- cubic AlTa₇ in Im-3m, cubic: GGA-PBEsol atomic volume 17.4 Å³ per atom
- cubic Rh₇Mg₄P₆ (111) surface in Im-3m, cubic: RPBE ΔE_O (RPBE) 0.16 eV, DFT-RPBE CO adsorption energy -1.07 eV, RPBE adsorption energy of O relative to that of CO 1.23 eV
- Li2SiTeS2 in Cmc21: r2SCAN meta-GGA atomic volume 22.8 Å³ per atom
- tetragonal IrTi₂O₆ in P4₂/mnm, tetragonal: GGA-PBEsol formation enthalpy -2.29 eV per atom
- Sc2TeS2 in R-3m: HSE06 hybrid DFT theoretical band-gap energy 1.83 eV
- cubic radium oxide in F-43m, cubic, face: (0 0 1): r²SCAN+rVV10 surface energy of the most stable (001) termination 0.76 J m-2
- hexagonal AlSc₂N in P6₃/mmc, hexagonal: r2SCAN meta-GGA crystallographic density Dx 3.38 g/cm³, E_coh 5.28 eV per atom, N(EF) 0.423 per eV per atom
- tetragonal LaLi₂Si₂C in I4/mmm, tetragonal, face: (0 0 1): a learned potential, on slabs that it relaxed and DFT didn't ⟨γ⟩_Wulff (MLIP-relaxed slabs, not DFT-relaxed) 0.86 J m-2, area fraction of the dominant facet family in the Wulff shape (MLIP-relaxed slabs, no DFT relaxation) 40 %, equilibrium crystal shape (ECS) flatness (slabs relaxed by ML potential, not DFT) 1.1, elongation of the equilibrium crystal shape from slabs relaxed with a machine-learned potential rather than DFT 1, Wulff shape sphericity (MLIP-relaxed slabs, no DFT relaxation) 0.93, area fraction of {001} facets in the Wulff shape (MLIP-relaxed slabs, no DFT relaxation) 17 %
- orthorhombic silicon carbide in Pmc2₁, orthorhombic: r2SCAN meta-GGA crystallographic density Dx 3.20 g/cm³, E_hull (compound itself excluded from the hull) 29 meV per atom, E_coh 6.41 eV per atom [experiment: SiC (6H, P63mc): density 3.22 g/cm³ (ceramic, commercial pressure-densified, proprietary additives); SiC (β (cubic), F-43m): cohesive energy 6.34 eV per atom]
- orthorhombic Hg₃Cs₂C₂₂ in Cmmm, orthorhombic: r2SCAN meta-GGA atomic volume 14.2 Å³ per atom
- trigonal Hf₈B₁₆H in P3m1, trigonal: r2SCAN meta-GGA formation enthalpy -0.95 eV per atom
- monoclinic Ru₂Gd₅O₁₂ in C2/m, monoclinic: r2SCAN meta-GGA formation enthalpy -2.93 eV per atom
- orthorhombic Zn₂HgTe₃ (100) surface in Imm2, orthorhombic: r²SCAN+rVV10 ionization potential 5.28 eV
- rhombohedral Mn₈Sr₅Ba₄GeO₂₇ in R-3m, rhombohedral: r2SCAN meta-GGA theoretical band-gap energy 2.48 eV
- orthorhombic Lu₂OF₄ in Pmc2₁, orthorhombic: r2SCAN meta-GGA crystallographic density Dx 8.51 g/cm³, E_hull (compound itself excluded from the hull) 17 meV per atom, E_coh 6.43 eV per atom
- KLaO2 in P63/mmc, interstitial He: r2SCAN meta-GGA change in total magnetic moment of the cell on adding one He atom 0.00 μ_B
- monoclinic Al₁₃Gd₉Ca₃Si₇O₄₄N₄ in C2, monoclinic: HSE06 hybrid DFT theoretical band-gap energy 4.47 eV
- monoclinic Al₃Fe₂ (100) surface in C2/m, monoclinic: r2SCAN meta-GGA surface formation energy 1.63 J m-2
- zinc-blende indium antimonide in F-43m, cubic: r²SCAN+rVV10 atomic volume 34.7 Å³ per atom [experiment: volume 33.85 Å³/atom (diffraction)]
- trigonal C₂H₆BPO₃ in P3, trigonal: HSE06 hybrid DFT theoretical minimum vertical gap between the valence and conduction bands 6.84 eV
- rhombohedral Zr₄Cu₃N₄S₄ in R-3m, rhombohedral: r2SCAN meta-GGA atomic volume 14.8 Å³ per atom
- rhombohedral ScKSeS (10-14) surface in R3m, rhombohedral: r²SCAN+rVV10 surface formation energy 0.47 J m-2
- KNaNi2Rh2AlSi3 in P4mm: r²SCAN+rVV10 incompressibility 46 GPa
- orthorhombic silver in Pmmm, orthorhombic: r²SCAN+rVV10 crystallographic density Dx 10.37 g/cm³, E_hull (compound itself excluded from the hull) 53 meV per atom, E_coh 3.12 eV per atom, N(EF) 0.26 per eV per atom [experiment: Ag (Fm-3m): cohesive energy 284 kJ/mol; Ag (cubic, Fm-3m): density 10.49 g/cm³]
- orthorhombic CaNaSb in Pnma, orthorhombic: r²SCAN+rVV10 magnetic moment 0.00 μB per atom
- orthorhombic Nb₆O in Fddd, orthorhombic: r2SCAN meta-GGA incompressibility 198 GPa
- rhombohedral Pb₂Na₂TeSe₂ in R-3m, rhombohedral: an optimally tuned hybrid (PBE-based) short-range HFX fraction αSR (tuned) 24.4 %, position variance ⟨r²⟩ − ⟨r⟩² of the tuning Wannier function 5.49 Å²
- cubic BiBaTlTeO₆ (110) surface in F-43m, cubic: r²SCAN+rVV10 ionization potential 5.48 eV
- tetragonal BiLaSr₄Se₄ in I4/m, tetragonal: HSE06 hybrid DFT theoretical minimum vertical gap between the valence and conduction bands 1.27 eV, theoretical SOC-corrected band gap 0.97 eV
- tetragonal Zn₂SiSe₄ (101) surface in I-42m, tetragonal: r2SCAN meta-GGA surface formation energy 0.31 J m-2
- monoclinic PbPd₅ in C2/m, monoclinic: r2SCAN meta-GGA incompressibility 153 GPa
- FeCo4ZnSi2 in P4/mmm: r2SCAN meta-GGA atomic volume 10.8 Å³ per atom